Calculations on antiperovskite Sc3InN (#221) with PET-OMAD-S (machine-learned potential) yield a polycrystalline shear modulus in the Voigt-Reuss-Hill approximation of 80.62 GPa, a VRH-averaged elastic modulus E of 193.7 GPa, a C11 of 215.3 GPa, a C12 of 54.42 GPa, a C44 of 80.75 GPa and a Voigt-Reuss-Hill Poisson ratio ν_VRH of 0.201. Calculations on Al4BAs3Sb2 (#8) (on the lattice of Ga4BAs3Sb2) with DFT-HSE06 yield a theoretical smallest valence-to-conduction band gap at the same k-point of 1.339 eV. Calculations on In6NP2As3 (P3m1) (+2% biaxial strain in the (0001) plane, other dimensions held) with N12 yield an E_strain of 8.459 meV/atom and a mean in-plane stress σ_∥ (positive = tensile) of 2.754 GPa. Measurements on YCd2 (P-3m1) find a volume of 24.09 Å³/atom (diffraction). Calculations on YCd2 (#191) with BEEF-vdW yield a mean atomic volume of 25.3 A^3/atom. Calculations on Mg6SO3Se2 (#1) (+1% biaxial strain in the (100) plane) with DFT-r2SCAN yield a mean atomic volume of 17.5 A^3/atom. Calculations on BaPtCuZn (#160) with r2SCAN+SOC yield a mean atomic volume of 23.0 A^3/atom. Measurements on SnS2 (P-3m1) find a highest zone-centre phonon of 339 cm⁻¹ (single crystal, room-temperature far-infrared reflectivity). With PET-OMAD-S+D3(BJ) (machine-learned potential), we obtain for 2H-tin(IV) sulfide (remark: without LO-TO splitting) an ω_max(Γ) of 335 cm⁻¹. Calculations on HgSiF6 (mercuric hexafluorosilicate) (#148) with DFT-PBEsol yield a lowest zone-center optical phonon frequency (negative if imaginary) of 102.0 cm⁻¹, an ε_∞ (isotropic average) of 2.528, an orientationally averaged refractive index in the long-wavelength limit of 1.590 and a birefringence n_∥ − n_⊥ relative to the optic axis of 0.017. Calculations on MgCd2S2Se (#119) with DFT-PBEsol yield a hole effective mass (harmonic mean over directions) of 0.361 m_e. Calculations on LaPdCuZn (R3m) (-3.6% biaxial strain in the (11-20) plane) with DFT-r2SCAN yield a density of states within about 0.2 eV of the Fermi energy of 0.529 states/eV per atom, a mean magnitude of the group velocity on the Fermi surface of 5.230 10⁵ m/s and a mean in-plane stress σ_∥ (positive = tensile) of -5.103 GPa. Calculations on ordered Hg0.5Zn0.5S0.5Se0.5 (#160) (-1% biaxial strain in the (0001) plane) with optPBE-vdW yield an E_strain of 1.450 meV/atom and a mean in-plane stress σ_∥ (positive = tensile) of -0.842 GPa. With PET-OMat-S (machine-learned potential), we obtain for Pd4Se (#114) (-1% biaxial strain in the (001) plane) an E_strain of 1.370 meV/atom and a mean in-plane stress σ_∥ (positive = tensile) of -1.338 GPa. With DFT-PBEsol, we obtain for Mg3AlGaO6 (#160) a lowest zone-center optical phonon frequency (negative if imaginary) of 76.74 cm⁻¹, an ε_∞ (isotropic average) of 3.392, an orientationally averaged refractive index in the long-wavelength limit of 1.842 and a birefringence n_∥ − n_⊥ relative to the optic axis of -0.005. Calculations on ordered Cs0.5Rb0.5LiZnO2 (#21) (+2% uniaxial strain along [001], other dimensions held) with DFT-PBEsol yield an E_strain of 2.169 meV/atom and a uniaxial tensile stress (negative in compression) of 2.384 GPa. Calculations on Al3InP3As (Pmm2) with r2SCAN+D3(BJ)-ATM yield a mean atomic volume of 22.1 A^3/atom. With DFT-HSE06, we obtain for Cs2RbIrCl6 (#225) a theoretical smallest valence-to-conduction band gap at the same k-point of 3.626 eV. With DFT-HSE06, we obtain for HgSnS2 (R-3m) a formation enthalpy of -0.21 eV per atom. With EAM (force field), we obtain for C15 ZrCo2 (#227) (-0.8% uniaxial strain along [001]) an E_strain of 0.374 meV/atom and a uniaxial tensile stress (negative in compression) of -1.078 GPa. With HSE06+D3, we obtain for hexagonal mercury(II) oxide (+0.8% uniaxial strain along [0001]) (remark: doubtful: two programs disagree under rVV10) a mean NN distance of 2.030 Å, a minimum distance from O to its nearest neighbors of 2.030 Å and a first-shell O bond distance (max.) of 2.030 Å. With DFT-HSE06, we obtain for B2 NiMn (#221) (-0.8% uniaxial strain along [110]) a lowest zone-center optical phonon frequency (negative if imaginary) of 253.0 cm⁻¹. With DFT-r2SCAN, we obtain for SrLaAg2Ga2 (#164) (remark: doubtful: the k-mesh, or the interpolation on it, may be too coarse) a lattice parameter a of 4.643 Å, a length of lattice vector c of 8.133 Å and a first-shell Sr bond distance (max.) of 4.067 Å. Calculations on HfAg5 (#123) with DFT-r2SCAN yield a lowest zone-center optical phonon frequency (negative if imaginary) of 53.74 cm⁻¹. Calculations on CsLaTe2O8 (P-3m1) with DFT-r2SCAN yield a CBM effective mass of 0.73 m_e. With DFT (LDA), we obtain for C3S2 (carbon subsulfide) (#64) (at 1 GPa) (remark: without LO-TO splitting) an ω_max(Γ) of 2193 cm⁻¹. With PBEsol+DMFT, we obtain for LaFeCo2 (#166) a theoretical bandgap of 0.00 eV. With DFT-PBEsol, we obtain for ordered Mg0.5Zn0.5SiSb0.5P1.5 (#1) a CBM effective mass of 0.28 m_e. With DFT-PBEsol, we obtain for ReFe4 (#139) a mean atomic volume of 11.7 A^3/atom. With OFR2, we obtain for TiNbIr6 (P4/mmm) a mean atomic volume of 14.4 A^3/atom. With DFT-PBEsol, we obtain for Ti3VW2Rh3Ga3 (#44) (remark: not the ground state) a bulk modulus B_0 of 194 GPa. Calculations on skippenite (Bi2Se2Te) (R-3m) (+2.4% shear strain between [1-100] and [11-20]) with r2SCAN+D3(BJ) yield an E_strain of 1.524 meV/atom and a shear stress component of 0.659 GPa. Calculations on MgGa5 (#189) with DFT-HSE06 yield a theoretical bandgap of 0.00 eV. Calculations on ordered Mg0.5Cd0.25Hg0.25Te (#6) with PBEsol+D3(BJ) yield a mean atomic volume of 31.4 A^3/atom.